Calculated properties

Crystal	Space group	measured	Functional	B0 [GPa]
gamma-germanium(IV) nitride	Fd-3m	bulk modulus 295 GPa (γ, spinel, equation of state)	GGA-PBE	213
rock-salt lithium hydride	-	bulk modulus 32.35 GPa (from measured elastic constants)	DFT-LDA	41
rock-salt niobium monocarbide	-	bulk modulus 296 GPa	r2SCAN meta-GGA	313
europium manganite (EuMnO3)	Pnma	bulk modulus 170 GPa (orthorhombic perovskite, 300 K, synchrotron powder XRD in diamond anvil cell)	B3LYP	137
cyanospinel mercuric potassium cyanide	-	-	r2SCAN meta-GGA	17
rock-salt YbS	Fm-3m	bulk modulus 72 GPa	OFR2	72
CoPt3	Pm-3m	-	r2SCAN+rVV10	255
gold (Au)	Fm-3m	bulk modulus 171 GPa (isothermal)	BLYP	103